Calculated properties

## N1 Nb2 Ti1 [P4/nmm, no. 129]
r²SCAN results
calculated bandgap energy: 0.00 eV

## Ba6 O1 Sn2 [P21/c, no. 14]
r2SCAN+rVV10 results
elongation of the equilibrium crystal habit: 1.03
flatness of the Wulff construction: 1.04
area fraction of the dominant facet family in the Wulff shape: 30 %
weighted surface energy of the Wulff shape: 0.46 J/m2
5 nm particle formation energy: -0.973 eV/atom
equilibrium crystal shape (ECS) sphericity Ψ: 0.916

## KNaNdNbO5 [P4/nmm]
HSE06 results
remark: 4f levels left out
calculated min. direct gap: 4.89 eV

## Bi1 Ca2 O6 Sc1 [P21/c, no. 14]
r2SCAN+rVV10 results
mass per unit volume: 5.61 g/cm^3
formation energy with respect to competing phases: -29 meV atom⁻¹
atomization energy per atom: 5.58 eV/atom

## O4 Sb1 Y1 [P-1, no. 2]
HSE06 results
calculated bandgap energy: 4.35 eV

## C3 Ca2 Mg1 O9 [P-3c1, no. 165]
r2SCAN+rVV10 results
modulus of rigidity: 42 GPa
Young's modulus E: 111 GPa

## Cd1 Mg1 Te4 Zn2 (102) [I-42m, no. 121]
the study of adsorption in HSE06+D4 (starting from r2SCAN+rVV10's structures) results
CO adsorption energy (HSE06+D4): -0.52 eV

## tetragonal Pt2Si, P_i
r²SCAN results
remark: with the framework broken
binding energy of an extra phosphorus atom to the host lattice: -2.84 eV

## Fe1 Se1 Te1 [P213, no. 198]
r²SCAN results
mass per unit volume: 6.55 g/cm^3
formation energy with respect to competing phases: 136 meV atom⁻¹
atomization energy per atom: 3.29 eV/atom

## Ag1 Hf14 O32 Zr1 [P1, no. 1]
PBE0 results
remark: the magnetic order is undecided
magnetic moment per atom: 0.02 μ_B/atom

## Ag2 Be1 S4 Sn1 [I-4, no. 82], V_S (q = 0), μ_S at the S-rich limit
HSE06+D3 results
defect formation enthalpy ΔH_f: 1.86 eV

## Ni36 O40 Pb1 Zn3 [P-1, no. 2]
HSE06 results
mean atomic volume: 9.3 Å^3/atom

## CuMnVO4 [Cmcm]
r2SCAN+U+rVV10, at 300 K with vibrations results
atomic volume at 300 K with phonon contributions (r2SCAN+U): 11.64 Å^3/atom
measured: volume = 11.67 Å³/atom (293 K, diffraction)

## Zr2V2C3 [Pm]
r²SCAN results
modulus of rigidity: 119 GPa
Young's modulus E: 299 GPa

## B2 ZrCo
r²SCAN results
magnetic moment per atom: 0.49 μ_B/atom

## La2Ni2Ag [Cmmm]
r²SCAN results
formation energy from the elements: -0.30 eV/atom